NbSiC2 (P3m1) / PET-OMat-S (machine-learned potential) / wavenumber of the lowest-lying optical phonon at the Brillouin zone centre (negative if imaginary): 64.19 cm-1
Ru2CoPdSi8 (R-3m) / MACE-MPA-0 (machine-learned potential) / formation energy from the elements: -0.30 eV/atom
GeSb2O6 (R3) / PBEsol (remark: without LO-TO splitting) / highest-frequency Γ mode without LO–TO splitting: 702 cm-1
Ba3SnTi2O9 (P4/mmm) / PBE / electron band mass: 0.67 mₑ
Ru3Ga4 (C2/m), +1% biaxial strain in the (100) plane / PBEsol / longest Ga–neighbour distance in the first coordination sphere: 2.888 Å / out-of-plane strain ε_⊥ for the (100) orientation: -1.485 %
PtSn3P2 (P1), (001) in-plane biaxial strain of -0.8% / PBEsol / atomic volume: 22.4 Å³ per atom
Ti3Cu2Al2 (I4mm) / r²SCAN / formation energy from the elements: -0.28 eV/atom
BiMnO3 (P4mm), at 6 GPa / PBEsol / unit-cell parameter a: 3.819 Å / lattice parameter c: 3.893 Å / D_calc: 9.120 g/cc / mean nearest-neighbour (NN) spacing: 2.001 Å / average distance from the Mn site to its 5 nearest neighbors: 1.913 Å [experiment: BiMnO3 (perovskite) at ambient pressure: density = 8.43 g/cm³ (from unit-cell volume)]
ordered W0.75Mo0.25O3 (P4), (001) in-plane biaxial strain of -1% / PBEsol / out-of-plane strain ε_⊥ for the (001) orientation: 0.311 %
AgInMo2O8 (I-4), under an applied pressure of 5 GPa / PBE / volume change: -4.917 %
HfNbNO3 (P21) / GW (G0W0 from PBEsol) / theoretical E_g (direct): 3.776 eV
Hf3Nb3C4 (P3m1) / MACE-MPA-0 (machine-learned potential) / formation energy from the elements: -0.57 eV/atom
W2RhCo5 (Amm2) / PBEsol / unit-cell parameter a: 4.095 Å / b: 5.160 Å / lattice parameter c: 8.830 Å / D_calc: 13.62 g/cc / mean nearest-neighbour (NN) spacing: 2.489 Å / shortest center-to-vertex distance in the W coordination polyhedron: 2.472 Å
orthorhombic SiS2, under an applied pressure of 8 GPa / LDA / hole effective mass (harmonic mean over directions): 0.803 mₑ
Sn2Si5C2Ge5 (R3m) / PBE / formation energy from the elements: 0.36 eV/atom
CdSnAl4O8 (F-43m) / PBE / formation energy from the elements: -2.33 eV/atom
CaSnPbCl6 (P312), -1.2% biaxial strain in the (0001) plane / optB88-vdW / theoretical electronic band gap: 2.98 eV
Au2CuIn (Pmm2), fixed Au2AgIn cell / revTPSS / average DOS within approximately ±0.2 eV of the Fermi level: 0.290 states/eV per atom / mean magnitude of the group velocity on the Fermi surface: 10.52 10⁵ m/s
W2MoSi6 (I4/mmm) / r²SCAN / average DOS within approximately ±0.2 eV of the Fermi level: 0.072 states/eV per atom
CuAsSe2 (P-4m2) / PBE / average DOS within approximately ±0.2 eV of the Fermi level: 0.361 states/eV per atom / mean magnitude of the group velocity on the Fermi surface: 3.947 10⁵ m/s
ZnCdSn2O6 (R3) / GW (G0W0 from PBE) / theoretical E_g (direct): 2.328 eV
Co3Fe (P4/mmm) / PBE (remark: not the ground state) / theoretical electronic band gap: 0.00 eV
Bi2RuFeO6 (R3) / PBEsol / average DOS within approximately ±0.2 eV of the Fermi level: 0.703 states/eV per atom / spin polarisation near the Fermi level: 30.68 % / maximum atom-resolved spin moment: 3.662 Bohr magnetons
SnSe, sheet, on the lattice of PbSe / HSE06 / theoretical electronic band gap: 1.39 eV
ordered ZnSe0.5Te0.5 (P3m1), (11-20) in-plane biaxial strain of -1% / PBEsol / unit-cell parameter a: 4.105 Å / lattice parameter c: 6.716 Å / D_calc: 5.665 g/cc / mean nearest-neighbour (NN) spacing: 2.474 Å / shortest center-to-vertex distance in the Zn coordination polyhedron: 2.426 Å / longest Zn–neighbour distance in the first coordination sphere: 2.608 Å
Ca2HgSb (Fm-3m) / PET-OMat-S (machine-learned potential) / second-order elastic constant C11: 28.89 GPa / second-order elastic constant C12: 38.04 GPa / second-order elastic constant C44: 16.38 GPa
ordered Mg0.875Zn0.125O (P2/m) / mBJ / hole effective mass (harmonic mean over directions): 2.671 mₑ
K3Cl2Br (P-6m2), P-6m2 order with 38% unlike pairs / PBE / theoretical electronic band gap: 4.34 eV
zinc-blende GaP (F-43m) / PBE+D3 / atomic volume: 20.9 Å³ per atom [experiment: volume = 20.24 Å³/atom (diffraction)]
BaGeO2S (P4/mmm) / PBE / formation energy from the elements: -1.38 eV/atom
InGaNSb (P3m1) / SevenNet-0 (machine-learned potential) (remark: doubtful: it relaxed to a cell whose proportions differ from the given one's by over 8%) / wavenumber of the lowest-lying optical phonon at the Brillouin zone centre (negative if imaginary): 32.25 cm-1
W2Ta2Si3Ge (Pmm2) / PBEsol / formation energy from the elements: -0.18 eV/atom